Relaxed structures from a DFT study of interstitial Ag in ZnS (F-43m)

They can include metastable forms and reference structures, such as a clean host or a free molecule. Learned potentials proposed many of the starting structures, and made any amorphous part.

A periodic cell (AgS27Zn27, charge +1), relaxed in r2SCAN with forces of up to 0.11 eV/Å left:
55
Lattice="-8.0852 0 8.0852 0 8.0852 8.0852 -8.0852 8.0852 0" pbc="T T T"
Zn -0.079 0.044 0.057
Zn -2.623 2.587 0.076
Zn -5.396 5.392 0.094
Zn -2.643 0.043 2.621
Zn -0.097 2.59 2.603
Zn -2.716 5.38 2.694
Zn -5.404 8.07 2.698
S -4.054 4.032 4.036
S -6.747 6.724 4.038
S -9.451 9.407 4.051
Zn -5.403 0.1 5.381
Zn -2.712 2.698 5.378
Zn -10.696 5.393 5.389
Zn -5.402 5.384 5.381
Zn -0.113 5.386 5.369
Zn -8.087 8.07 5.379
Zn -2.717 8.067 5.383
Zn -5.391 10.659 5.394
S -6.747 4.033 6.729
S -9.432 6.745 6.747
S -4.057 6.723 6.727
S -12.127 9.439 6.743
S -6.764 9.409 6.745
S -9.451 12.109 6.738
Zn -5.407 2.699 8.072
Zn -8.091 5.38 8.067
Zn -2.719 5.385 8.066
Zn -10.787 8.094 8.082
Zn -5.4 8.068 8.067
Zn -8.101 10.779 8.08
S -9.444 4.039 9.425
S -12.121 6.746 9.44
S -6.769 6.744 9.41
S -14.818 9.407 9.418
S -9.445 9.434 9.424
S -4.071 9.408 9.432
S -12.133 12.109 9.418
S -6.758 12.109 9.433
S -9.445 14.784 9.425
Zn -5.418 5.385 10.671
Zn -8.104 8.096 10.764
Zn -10.79 10.78 10.768
Zn -5.398 10.785 10.779
Zn -8.087 13.47 10.783
S -14.93 12.039 12.023
S -9.458 6.745 12.1
S -12.125 9.411 12.107
S -6.765 9.44 12.105
S -9.439 12.11 12.113
S -12.091 14.883 12.064
Zn -8.091 10.786 13.471
Ag -13.485 13.376 13.472
S -9.439 9.408 14.797
S -12.042 12.035 14.916
S -14.887 14.883 14.869

A periodic cell (AgS27Zn27, charge -1), relaxed in r2SCAN:
55
Lattice="-8.0852 0 8.0852 0 8.0852 8.0852 -8.0852 8.0852 0" pbc="T T T"
Zn -5.419 5.388 0.075
Zn -2.56 0.175 2.567
Zn -8 5.445 2.634
Zn -2.7 5.381 2.704
S -6.723 6.76 4.045
S -4.038 4.013 4.052
S -9.375 9.423 4.055
Zn -10.59 5.506 5.11
Zn -5.364 0.079 5.369
Zn -8.04 2.695 5.35
Zn -5.377 5.403 5.38
Zn -0.066 5.386 5.418
Zn -8.145 8.008 5.42
Zn -10.748 10.772 5.393
Zn -5.588 10.442 5.545
S -6.727 4.043 6.712
S -4.035 6.767 6.714
S -12.089 9.413 6.741
S -9.479 6.654 6.759
S -9.42 12.095 6.769
S -6.892 9.244 6.915
Zn -8.015 0.016 8.006
Zn -5.377 2.686 8.016
Zn -2.606 5.467 7.986
Zn -10.722 2.661 8.083
Zn -8.069 5.371 8.093
Zn -10.735 8.107 8.13
Zn -5.405 7.996 8.156
Zn -8.203 10.718 8.213
S -12.013 12.114 9.16
S -9.431 4.022 9.434
S -12.12 6.726 9.443
S -14.785 9.43 9.398
S -4.048 9.428 9.383
S -6.763 12.095 9.44
S -9.361 14.871 9.372
S -6.719 6.635 9.508
S -9.519 9.415 9.537
Zn -13.139 13.536 10.593
Zn -8.089 2.656 10.72
Zn -8.111 8.095 10.736
Zn -13.446 8.088 10.772
Zn -5.384 10.773 10.762
Zn -11.38 11.465 11.318
S -9.236 12.134 12.033
S -11.999 15.192 12.036
S -9.433 6.726 12.123
S -6.736 9.416 12.097
S -12.189 9.393 12.176
S -15.108 11.904 12.325
Ag -12.865 12.735 12.878
Zn -10.773 8.101 13.43
S -9.401 9.434 14.78
S -14.771 14.799 14.775
S -12.316 11.924 15.097

A periodic cell (AgS27Zn27, atomic moments summing to 0.7 μB), relaxed in r2SCAN with forces of up to 0.17 eV/Å left:
55
Lattice="-8.0852 0 8.0852 0 8.0852 8.0852 -8.0852 8.0852 0" pbc="T T T"
Zn -2.645 2.641 0.025
Zn -5.397 5.397 0.027
Zn -2.637 0.048 2.641
Zn -0.026 2.639 2.648
Zn -5.388 2.696 2.705
Zn -8.037 5.412 2.683
Zn -2.694 5.392 2.697
Zn -5.406 8.058 2.692
S -4.043 4.042 4.046
S -6.744 6.744 4.072
S -9.43 9.429 4.051
Zn -5.392 0.039 5.395
Zn -8.058 2.7 5.404
Zn -2.702 2.696 5.388
Zn -5.393 5.391 5.395
Zn -0.027 5.396 5.397
Zn -10.574 5.519 5.443
Zn -8.098 8.095 5.38
Zn -2.694 8.061 5.407
Zn -5.512 10.551 5.51
S -4.069 6.745 6.749
S -12.126 9.436 6.748
S -9.441 12.118 6.734
S -6.754 4.064 6.759
S -9.405 6.815 6.828
S -6.844 9.383 6.851
Zn -2.681 5.412 8.04
Zn -5.402 2.696 8.059
Zn -8.105 5.375 8.107
Zn -5.376 8.095 8.105
Zn -10.82 8.144 8.151
Zn -8.157 10.829 8.16
S -12.135 12.154 9.325
S -9.435 4.026 9.439
S -12.13 6.732 9.446
S -6.819 6.809 9.412
S -14.812 9.406 9.41
S -4.044 9.431 9.435
S -6.729 12.118 9.445
S -9.409 14.811 9.415
S -9.512 9.499 9.517
Zn -5.448 5.498 10.586
Zn -8.146 8.142 10.82
Zn -10.858 10.871 10.857
S -9.443 6.734 12.134
S -6.745 9.436 12.132
S -14.976 12.081 12.12
S -9.325 12.156 12.137
S -12.095 14.981 12.098
S -12.157 9.336 12.156
Ag -12.459 12.42 12.475
S -9.406 9.407 14.814
S -14.797 14.8 14.798
S -12.112 12.089 14.982
Zn -16.143 16.145 16.143

A periodic cell (AgS27Zn27, charge +1), relaxed in r2SCAN with forces of up to 0.13 eV/Å left:
55
Lattice="-8.0852 0 8.0852 0 8.0852 8.0852 -8.0852 8.0852 0" pbc="T T T"
Zn -2.675 2.676 0.016
Zn -5.403 5.403 0.013
Zn -2.676 0.015 2.678
Zn -5.385 2.702 2.701
Zn -0.015 2.675 2.676
Zn -8.071 5.404 2.682
Zn -2.699 5.387 2.7
Zn -5.406 8.07 2.68
S -4.042 4.039 4.045
S -6.733 6.728 4.047
S -9.435 9.43 4.045
Zn -8.084 8.086 5.347
Zn -5.404 0.015 5.41
Zn -8.069 2.674 5.411
Zn -2.698 2.701 5.386
Zn -5.386 5.387 5.387
Zn -0.015 5.404 5.41
Zn -2.678 8.071 5.407
Zn -10.653 5.514 5.508
Zn -5.51 10.662 5.506
S -6.732 4.036 6.736
S -4.041 6.727 6.735
S -12.125 9.434 6.736
S -9.439 12.12 6.739
S -9.37 6.795 6.804
S -6.792 9.37 6.797
Zn -5.408 2.676 8.073
Zn -8.086 5.341 8.086
Zn -2.681 5.406 8.077
Zn -10.826 8.089 8.091
Zn -5.342 8.087 8.085
Zn -8.087 10.823 8.089
Zn -8.083 16.164 8.086
S -9.436 4.037 9.44
S -12.125 6.726 9.439
S -6.807 6.799 9.371
S -14.825 9.422 9.432
S -9.385 9.379 9.384
S -4.041 9.433 9.441
S -12.137 12.124 9.4
S -6.732 12.12 9.438
S -9.43 14.817 9.436
Zn -5.516 5.524 10.663
Zn -10.669 10.677 10.668
Zn -8.093 8.094 10.828
S -9.435 6.726 12.129
S -12.128 9.391 12.132
S -6.73 9.431 12.13
S -14.86 12.125 12.119
Ag -12.142 12.144 12.135
S -9.395 12.123 12.141
S -12.127 14.856 12.129
S -9.427 9.421 14.83
S -14.82 14.815 14.824
S -12.116 12.121 14.861

A periodic cell (AgS27Zn27, atomic moments summing to 0.7 μB), relaxed in r2SCAN with forces of up to 0.13 eV/Å left:
55
Lattice="-8.0852 0 8.0852 0 8.0852 8.0852 -8.0852 8.0852 0" pbc="T T T"
Zn -0.098 0.116 0.065
Zn -5.402 5.423 0.054
Zn -2.633 0.111 2.602
Zn -0.097 2.653 2.605
Zn -5.378 2.731 2.697
Zn -8.086 5.416 2.693
Zn -2.71 5.398 2.696
S -6.737 6.746 4.047
S -9.437 9.448 4.05
S -4.028 4.045 4.063
Zn -5.304 0.202 5.45
Zn -8.083 2.727 5.403
Zn -2.69 2.7 5.388
Zn -10.722 5.418 5.371
Zn -5.387 5.406 5.389
Zn -8.087 8.103 5.386
Zn -2.72 8.106 5.396
Zn -5.396 10.752 5.38
Zn -0.226 5.362 5.507
S -6.717 4.045 6.746
S -9.409 6.745 6.748
S -4.033 6.733 6.747
S -6.735 9.423 6.745
S -12.049 9.459 6.814
S -9.46 12.051 6.826
Zn -5.397 2.697 8.087
Zn -8.082 5.393 8.071
Zn -2.686 5.414 8.096
Zn -10.721 8.073 8.136
Zn -5.382 8.101 8.069
Zn -8.047 10.738 8.145
S -9.467 4.065 9.401
S -6.715 6.726 9.38
S -14.82 9.45 9.431
S -4.049 9.483 9.392
S -12.041 12.047 9.399
S -9.437 14.832 9.431
S -12.113 6.753 9.453
S -9.357 9.369 9.505
S -6.737 12.129 9.455
Zn -5.303 5.319 10.565
Zn -13.484 8.102 10.778
Zn -10.719 10.739 10.812
Zn -7.992 8.018 10.87
S -9.488 6.736 12.149
S -12.12 9.425 12.122
S -6.718 9.5 12.147
S -14.88 11.904 12.058
S -9.405 12.126 12.127
S -11.899 14.889 12.053
Ag -14.206 14.18 12.757
S -9.478 9.483 14.815
S -12.176 12.195 14.772
S -14.89 14.904 15.062
Zn -10.836 10.864 16.115

A periodic cell (AgS27Zn27, atomic moments summing to 0.6 μB), relaxed in r2SCAN:
55
Lattice="-8.0852 0 8.0852 0 8.0852 8.0852 -8.0852 8.0852 0" pbc="T T T"
Zn -5.416 5.388 0.048
Zn -0.102 0.077 0.08
Zn -2.629 2.607 0.07
Zn -2.619 0.077 2.597
Zn -0.101 2.596 2.597
Zn -2.713 5.388 2.692
Zn -5.403 8.078 2.69
S -4.053 4.033 4.037
S -6.75 6.729 4.036
S -9.446 9.42 4.051
Zn -2.717 2.689 5.384
Zn -10.739 5.385 5.37
Zn -5.402 5.389 5.381
Zn -0.065 5.384 5.389
Zn -8.095 8.078 5.383
Zn -2.706 8.075 5.389
Zn -5.412 10.695 5.371
S -6.747 4.035 6.731
S -9.441 6.731 6.735
S -4.055 6.724 6.731
S -12.141 9.416 6.728
S -6.757 9.407 6.745
S -9.46 12.106 6.738
Zn -5.4 2.69 8.066
Zn -8.092 5.389 8.07
Zn -2.706 5.392 8.079
Zn -10.795 8.086 8.075
Zn -5.396 8.075 8.079
Zn -8.103 10.779 8.08
S -9.447 4.05 9.422
S -12.135 6.731 9.432
S -6.754 6.73 9.417
S -14.818 9.42 9.423
S -9.443 9.418 9.428
S -4.071 9.428 9.425
S -12.133 12.106 9.409
S -6.756 12.1 9.44
S -9.44 14.799 9.429
Zn -5.396 5.384 10.72
Zn -8.093 8.081 10.777
Zn -10.789 10.781 10.768
Zn -5.403 10.776 10.787
Zn -8.093 13.473 10.776
S -14.95 11.989 12.004
S -12.005 14.91 11.989
S -9.453 6.73 12.116
S -12.123 9.406 12.111
S -6.749 9.416 12.123
S -9.429 12.101 12.114
Zn -5.402 8.084 13.468
Zn -8.083 10.777 13.467
Ag -13.493 13.447 13.463
S -9.444 9.428 14.799
S -12.041 11.996 14.918
S -14.966 14.91 14.95

A periodic cell (AgS27Zn27, charge -1), relaxed in r2SCAN:
55
Lattice="-8.0852 0 8.0852 0 8.0852 8.0852 -8.0852 8.0852 0" pbc="T T T"
Zn -0.114 2.852 2.81
Zn -1.861 4.348 3.757
S -6.774 6.761 4.01
S -4.178 4.006 4.078
S -9.488 9.341 4.062
Zn -0.113 5.261 5.225
Zn -5.405 5.446 5.341
Zn -8.106 8.083 5.375
Zn -10.86 10.727 5.433
S -6.755 4.087 6.649
S -9.493 6.787 6.711
S -4.057 6.773 6.696
S -12.278 9.451 6.693
S -6.757 9.458 6.705
S -9.511 12.095 6.824
Zn -8.06 5.455 7.963
Zn -5.389 8.137 8.043
Zn -10.901 8.154 8.005
Zn -5.513 2.723 8.071
Zn -2.732 5.425 8.071
Zn -8.118 10.791 8.08
S -9.355 4.018 9.171
S -12.494 6.955 9.181
S -6.745 6.781 9.374
S -9.501 9.441 9.366
S -14.992 9.531 9.427
S -4.045 9.475 9.394
S -12.177 12.141 9.366
S -6.777 12.15 9.391
S -9.465 14.853 9.396
Ag -10.479 6.066 10.059
Zn -5.372 5.44 10.715
Zn -13.628 8.197 10.728
Zn -8.078 8.188 10.71
Zn -10.835 10.806 10.721
Zn -5.405 10.83 10.724
Zn -8.12 13.511 10.74
Zn -2.726 8.101 10.75
S -9.389 6.978 12.132
S -12.175 9.44 12.058
S -6.763 9.499 12.066
S -14.657 12.144 12.083
S -9.492 12.159 12.074
S -12.177 14.869 12.099
Zn -5.517 8.085 13.428
Zn -10.823 8.164 13.428
Zn -13.449 10.784 13.448
Zn -8.13 10.827 13.42
Zn -10.826 13.524 13.435
S -15.005 14.804 14.689
S -9.474 9.475 14.762
S -12.174 12.175 14.788
Zn -13.633 13.507 16.025
Zn -8.133 8.131 16.111
Zn -10.816 10.827 16.089

A periodic cell (AgS27Zn27, charge -1), relaxed in r2SCAN:
55
Lattice="-8.0852 0 8.0852 0 8.0852 8.0852 -8.0852 8.0852 0" pbc="T T T"
Zn -2.701 0.078 2.726
Zn -5.466 8.038 2.692
S -6.87 6.632 3.901
S -4.04 4.026 4.012
S -9.431 9.469 4.063
Zn -5.518 5.337 5.233
Zn -8.074 8.04 5.313
Zn -2.691 2.727 5.382
Zn -10.78 5.393 5.42
Zn -13.451 8.091 5.378
Zn -5.432 10.785 5.369
S -4.358 6.896 6.425
S -9.391 12.13 6.607
S -6.732 4.016 6.716
S -9.422 6.738 6.729
S -12.102 9.432 6.725
S -6.817 9.451 6.688
Ag -2.551 6.382 7.803
Zn -5.469 8.124 8.02
Zn -7.999 0.102 8.051
Zn -5.36 2.715 8.06
Zn -13.418 5.398 8.051
Zn -8.075 5.385 8.058
Zn -10.77 8.075 8.08
Zn -8.069 10.827 8.106
Zn -9.899 12.361 9.024
S -9.432 4.032 9.408
S -12.127 6.743 9.427
S -6.725 6.725 9.408
S -9.422 9.35 9.435
S -4.04 9.384 9.374
S -14.776 9.488 9.422
S -6.541 12.067 9.38
S -12.226 12.082 9.479
S -9.226 15.133 9.594
Zn -8.254 13.186 10.587
Zn -8.084 2.702 10.773
Zn -10.781 5.393 10.76
Zn -5.382 5.411 10.774
Zn -8.065 8.056 10.761
Zn -5.324 10.729 10.754
Zn -10.786 10.755 10.823
S -9.44 6.747 12.11
S -12.205 9.436 12.075
S -6.719 9.413 12.11
S -14.824 12.156 12.099
S -12.103 14.824 12.122
S -9.477 12.045 12.287
Zn -8.065 5.424 13.433
Zn -10.835 8.127 13.387
Zn -8.07 10.739 13.499
S -9.449 9.394 14.787
S -12.128 12.099 14.794
S -14.798 14.831 14.808
Zn -10.774 10.768 16.142

A periodic cell (AgS27Zn27, atomic moments summing to 0.6 μB), relaxed in r2SCAN:
55
Lattice="-8.0852 0 8.0852 0 8.0852 8.0852 -8.0852 8.0852 0" pbc="T T T"
Zn -0.033 2.722 2.709
Zn -1.869 4.416 3.678
S -4.139 4.029 4.05
S -6.778 6.762 4.007
S -9.485 9.399 4.03
Zn -0.025 5.34 5.349
Zn -2.782 2.657 5.411
Zn -5.419 5.444 5.35
Zn -8.114 8.094 5.365
S -6.778 4.085 6.662
S -9.487 6.772 6.702
S -4.072 6.763 6.706
S -12.256 9.478 6.674
S -6.768 9.452 6.702
S -9.494 12.117 6.757
Zn -8.084 5.439 7.999
Zn -5.419 8.119 8.046
Zn -10.871 8.182 7.97
Zn -5.518 13.482 7.97
Zn -5.482 2.751 8.051
Zn -2.735 5.422 8.066
Zn -8.115 10.793 8.066
S -12.497 7.006 9.134
S -9.399 4.003 9.281
S -6.767 6.765 9.392
S -9.493 9.447 9.374
S -14.934 9.502 9.386
S -4.072 9.453 9.395
S -12.175 12.144 9.383
S -6.779 12.144 9.392
S -9.466 14.848 9.393
Ag -10.516 6.154 10.046
Zn -5.398 5.431 10.73
Zn -2.735 8.097 10.739
Zn -8.088 8.163 10.72
Zn -10.826 10.812 10.731
Zn -5.414 10.816 10.723
Zn -8.121 13.509 10.737
Zn -13.599 8.186 10.751
S -12.171 9.45 12.071
S -6.774 9.488 12.071
S -14.771 12.137 12.083
S -9.484 12.16 12.077
S -12.174 14.857 12.096
S -9.389 6.88 12.171
Zn -5.48 8.104 13.413
Zn -13.481 10.791 13.446
Zn -8.136 10.824 13.42
Zn -10.826 13.513 13.432
Zn -10.844 8.148 13.452
S -14.938 14.842 14.731
S -9.481 9.475 14.77
S -12.174 12.161 14.785
Zn -8.146 8.126 16.113
Zn -10.843 10.799 16.106

A periodic cell (AgS27Zn27, charge +1), relaxed in r2SCAN with forces of up to 0.13 eV/Å left:
55
Lattice="-8.0852 0 8.0852 0 8.0852 8.0852 -8.0852 8.0852 0" pbc="T T T"
Zn -2.663 2.656 0.012
Zn -5.405 5.397 0.011
Zn -5.373 2.705 2.711
Zn -8.079 5.389 2.688
Zn -10.766 8.078 2.692
Zn -2.667 5.399 2.757
S -4.018 4.038 4.059
S -6.714 6.7 4.065
S -9.438 9.438 4.056
Ag -6.715 9.434 4.07
Zn -8.056 2.704 5.4
Zn -10.74 5.412 5.358
Zn -5.347 5.382 5.42
Zn -13.452 8.104 5.404
Zn -2.649 8.066 5.425
Zn -10.766 10.803 5.42
Zn -8.071 13.494 5.425
Zn -8.174 7.995 5.553
S -6.706 4.039 6.753
S -9.452 6.683 6.815
S -4.01 6.732 6.756
S -12.102 9.437 6.755
S -6.686 9.434 6.781
S -9.402 12.127 6.753
Zn -8.003 5.399 8.106
Zn -16.159 8.077 8.086
Zn -10.754 8.133 8.105
Zn -5.337 8.075 8.114
Zn -13.432 10.803 8.089
Zn -8.067 10.797 8.105
Zn -10.752 13.476 8.097
S -9.461 4.105 9.389
S -12.046 6.681 9.396
S -14.802 9.434 9.419
S -9.397 9.435 9.449
S -12.096 12.129 9.448
S -6.712 12.127 9.447
S -9.41 14.823 9.442
S -6.702 6.746 9.457
S -4.016 9.439 9.455
Zn -8.17 2.83 10.685
Zn -13.342 7.969 10.673
Zn -8.052 8.102 10.8
Zn -10.736 10.802 10.777
Zn -13.422 13.502 10.778
S -9.393 6.74 12.143
S -12.055 9.426 12.142
S -6.709 9.438 12.144
S -9.399 12.13 12.141
S -14.786 12.168 12.144
S -12.102 14.837 12.147
Zn -13.301 10.912 13.581
S -9.397 9.433 14.831
S -14.794 14.83 14.833
S -12.036 12.187 14.895

A periodic cell (AgS27Zn27, charge +1), relaxed in r2SCAN with forces of up to 0.16 eV/Å left:
55
Lattice="-8.0852 0 8.0852 0 8.0852 8.0852 -8.0852 8.0852 0" pbc="T T T"
S -3.991 4.033 3.967
S -6.765 6.769 3.978
S -9.483 9.548 3.963
Zn -5.304 5.303 5.247
Zn -8.228 8.228 5.236
Zn -2.705 2.746 5.413
S -6.748 4.036 6.708
S -9.472 6.77 6.698
Ag -6.706 6.849 6.723
S -4.019 6.773 6.72
S -12.145 9.46 6.708
S -6.731 9.53 6.741
S -9.439 12.168 6.724
Zn -10.772 2.764 8.014
Zn -5.39 2.715 8.072
Zn -2.704 5.41 8.078
Zn -10.811 8.133 8.066
Zn -8.119 10.839 8.086
Zn -8.201 5.316 8.151
Zn -5.263 8.294 8.216
S -12.147 6.76 9.394
S -6.744 6.777 9.446
S -14.833 9.456 9.398
S -9.449 9.454 9.4
S -12.142 12.15 9.41
S -6.757 12.168 9.416
S -9.445 14.851 9.402
S -9.486 4.043 9.461
S -3.963 9.547 9.49
Zn -8.037 2.752 10.74
Zn -13.475 8.13 10.732
Zn -10.805 10.8 10.749
Zn -8.13 13.49 10.74
Zn -5.39 5.411 10.765
Zn -10.782 5.491 10.756
Zn -8.113 8.148 10.772
Zn -2.688 8.086 10.77
Zn -5.441 10.839 10.769
S -9.433 6.785 12.115
S -12.156 9.457 12.101
S -6.744 9.466 12.109
S -9.457 12.14 12.092
S -14.823 12.167 12.111
S -12.14 14.851 12.099
Zn -10.786 8.147 13.436
Zn -5.407 8.114 13.449
Zn -13.467 10.838 13.437
Zn -8.114 10.806 13.433
Zn -10.804 13.495 13.421
Zn -8.096 5.432 13.452
S -9.441 9.465 14.797
S -12.133 12.173 14.789
S -14.836 14.852 14.795
Zn -8.099 8.118 16.136
Zn -13.5 13.508 16.136

A periodic cell (AgS27Zn27, charge -1), relaxed in r2SCAN with forces of up to 0.12 eV/Å left:
55
Lattice="-8.0852 0 8.0852 0 8.0852 8.0852 -8.0852 8.0852 0" pbc="T T T"
Zn -2.706 0.048 2.689
Zn -5.343 2.675 2.678
S -6.715 6.61 3.913
S -3.992 4 4.017
S -9.398 9.403 4.024
Zn -5.351 5.362 5.331
Zn -8.052 7.97 5.253
Zn -8.069 2.686 5.394
Zn -10.799 5.413 5.445
Zn -10.742 10.759 5.372
S -6.414 9.093 6.376
S -9.373 12.083 6.609
S -6.701 4.031 6.7
S -3.935 6.628 6.682
S -9.391 6.739 6.708
S -12.108 9.417 6.723
Zn -13.426 5.386 8.039
Zn -8.054 5.382 8.046
Zn -5.279 7.982 8.023
Zn -10.767 8.05 8.05
Ag -7.609 10.31 7.972
Zn -8.059 0.019 8.057
Zn -5.393 2.687 8.066
Zn -10.737 13.448 8.108
Zn -9.158 11.858 9.107
S -9.397 4.011 9.394
S -12.09 6.699 9.396
S -6.71 6.736 9.384
S -14.787 9.402 9.414
S -4.039 9.403 9.382
S -12.257 12.135 9.438
S -6.552 12.143 9.427
S -9.438 14.969 9.416
S -9.451 9.262 9.451
Zn -13.439 8.043 10.742
Zn -10.737 10.862 10.75
Zn -8.181 13.418 10.723
Zn -10.75 5.367 10.751
Zn -5.43 5.411 10.778
Zn -8.055 8.043 10.771
Zn -16.143 10.754 10.756
S -12.025 9.394 12.017
S -9.388 6.686 12.103
S -6.725 9.423 12.104
S -14.795 12.092 12.104
S -12.121 14.821 12.12
S -9.459 12.133 12.286
Zn -10.741 8.05 13.422
Zn -13.367 10.75 13.353
Zn -16.133 13.446 13.448
Zn -5.383 8.091 13.46
S -9.416 9.398 14.784
S -12.121 12.083 14.796
S -14.8 14.809 14.8
Zn -10.759 10.754 16.137

A periodic cell (AgS27Zn27, charge +1), relaxed in r2SCAN with forces of up to 0.10 eV/Å left:
55
Lattice="-8.0852 0 8.0852 0 8.0852 8.0852 -8.0852 8.0852 0" pbc="T T T"
Zn -0.038 2.687 2.697
Zn -5.457 8.109 2.694
Zn -2.869 5.28 2.78
S -6.794 6.739 4.023
S -9.487 9.431 4.025
S -4.149 3.994 4.074
Zn -2.707 2.707 5.37
Zn -5.445 5.44 5.374
Zn -0.034 5.378 5.387
Zn -8.124 8.106 5.359
Zn -2.763 8.104 5.382
Zn -5.445 10.777 5.374
S -6.743 3.993 6.67
S -9.499 6.741 6.684
S -4.091 6.741 6.723
S -6.792 9.429 6.721
S -12.25 9.5 6.655
S -9.486 12.134 6.725
Zn -10.964 8.218 7.94
Zn -8.027 5.285 7.955
Zn -8.122 10.8 8.047
Zn -5.46 13.456 8.044
Zn -5.449 2.708 8.117
Zn -2.746 5.405 8.071
Zn -5.435 8.102 8.055
Zn -0.056 8.09 8.074
Zn -2.767 10.769 8.052
S -9.485 4.004 9.414
S -12.223 6.742 9.4
S -6.758 6.738 9.43
Ag -9.487 6.764 9.408
S -14.879 9.431 9.418
S -4.094 9.426 9.415
S -9.491 9.471 9.411
S -12.176 12.133 9.419
S -6.798 12.133 9.412
S -9.487 14.825 9.416
Zn -5.444 10.789 10.715
Zn -5.431 5.375 10.784
Zn -2.744 8.09 10.758
Zn -10.853 10.802 10.782
Zn -8.142 13.49 10.757
Zn -8.028 8.224 10.889
S -9.479 6.735 12.142
S -12.182 9.432 12.112
S -14.873 12.121 12.116
S -9.488 12.134 12.106
S -12.177 14.822 12.106
S -6.73 9.496 12.174
Zn -10.855 13.461 13.441
Zn -5.447 8.04 13.457
Zn -8.188 10.789 13.463
S -9.489 9.426 14.811
S -12.183 12.119 14.8
S -14.881 14.821 14.812

A periodic cell (AgS64Zn64, charge +1), relaxed in r2SCAN:
129
Lattice="-10.7802 0 10.7802 0 10.7802 10.7802 -10.7802 10.7802 0" pbc="T T T"
Zn -2.694 2.692 0.009
Zn -0.089 0.09 0.09
Zn -5.285 5.281 0.106
Zn -8.08 8.088 0.122
Zn -2.695 0.003 2.695
Zn -5.381 2.692 2.696
Zn -0.008 2.69 2.693
Zn -8.084 5.387 2.712
Zn -2.696 5.38 2.695
Zn -10.784 8.089 2.709
Zn -5.385 8.084 2.711
Zn -8.088 10.786 2.711
S -4.045 4.042 4.048
S -6.738 6.737 4.042
S -9.432 9.43 4.043
S -12.125 12.118 4.045
Zn -5.301 0.089 5.302
Zn -0.105 5.282 5.286
Zn -8.08 2.713 5.382
Zn -2.697 2.689 5.383
Zn -10.78 5.395 5.391
Zn -5.394 5.393 5.392
Zn -13.462 8.088 5.386
Zn -8.086 8.085 5.394
Zn -2.713 8.082 5.384
Zn -10.778 10.776 5.393
Zn -5.393 10.78 5.393
Zn -8.088 13.458 5.386
S -6.739 4.043 6.739
S -9.433 6.737 6.738
S -4.043 6.735 6.738
S -12.129 9.429 6.739
S -6.737 9.43 6.738
S -14.811 12.139 6.748
S -9.432 12.124 6.739
S -12.147 14.801 6.748
Zn -8.09 0.119 8.081
Zn -10.788 2.713 8.091
Zn -5.388 2.712 8.083
Zn -13.459 5.387 8.086
Zn -8.085 5.397 8.086
Zn -2.71 5.388 8.083
Zn -16.05 8.088 8.091
Zn -10.777 8.085 8.085
Zn -5.393 8.086 8.086
Zn -0.121 8.092 8.078
Zn -13.46 10.786 8.082
Zn -8.086 10.774 8.085
Zn -2.712 10.785 8.086
Zn -10.785 13.458 8.082
Zn -5.387 13.459 8.088
Zn -8.086 16.044 8.085
S -9.431 4.043 9.432
S -12.129 6.737 9.433
S -6.736 6.737 9.434
S -9.433 9.43 9.434
S -4.042 9.431 9.433
S -17.504 12.139 9.448
S -12.129 12.126 9.436
S -6.738 12.123 9.432
S -14.823 14.822 9.434
S -9.45 14.807 9.449
S -12.139 17.505 9.445
S -14.806 9.45 9.452
Zn -8.088 2.712 10.783
Zn -10.779 5.393 10.777
Zn -5.392 5.392 10.778
Zn -13.46 8.084 10.785
Zn -8.085 8.086 10.777
Zn -2.71 8.088 10.784
Zn -16.157 10.799 10.794
Zn -10.778 10.78 10.777
Zn -5.393 10.776 10.778
Zn -13.475 13.478 10.779
Zn -8.083 13.459 10.784
Zn -10.792 16.164 10.791
S -12.123 4.042 12.126
S -14.807 6.742 12.144
S -9.433 6.736 12.127
S -12.128 9.437 12.127
S -6.739 9.43 12.129
S -17.499 9.451 12.145
S -20.203 12.139 12.14
S -14.816 12.136 12.135
S -9.436 12.128 12.128
S -4.045 12.119 12.126
S -17.517 14.822 12.128
S -12.133 14.821 12.132
S -6.748 14.802 12.147
S -14.824 17.515 12.127
S -9.446 17.503 12.141
S -12.14 20.202 12.139
Zn -8.088 5.389 13.461
Zn -10.787 8.082 13.458
Zn -5.387 8.088 13.461
Zn -13.475 10.783 13.476
Zn -8.084 10.786 13.459
Zn -16.173 13.478 13.476
Zn -10.781 13.478 13.473
Zn -13.476 16.176 13.475
S -12.145 6.742 14.807
S -14.824 9.437 14.823
S -9.455 9.45 14.803
S -17.515 12.126 14.823
S -12.133 12.136 14.818
S -6.744 12.136 14.806
S -20.203 14.801 14.804
S -14.819 14.821 14.818
S -9.438 14.82 14.825
S -17.507 17.506 14.812
S -12.128 17.517 14.823
S -14.812 20.203 14.811
Zn -8.094 8.092 16.05
Zn -10.794 10.799 16.157
Zn -13.478 13.478 16.17
Zn -16.161 16.165 16.159
S -20.312 17.437 17.419
S -12.147 9.45 17.496
S -14.823 12.128 17.515
S -9.452 12.151 17.499
S -17.502 14.808 17.501
S -12.126 14.82 17.513
S -14.811 17.503 17.506
S -17.448 20.293 17.451
Ag -18.863 18.799 18.869
S -12.145 12.137 20.207
S -14.804 14.802 20.203
S -17.42 17.429 20.312
S -20.28 20.294 20.284
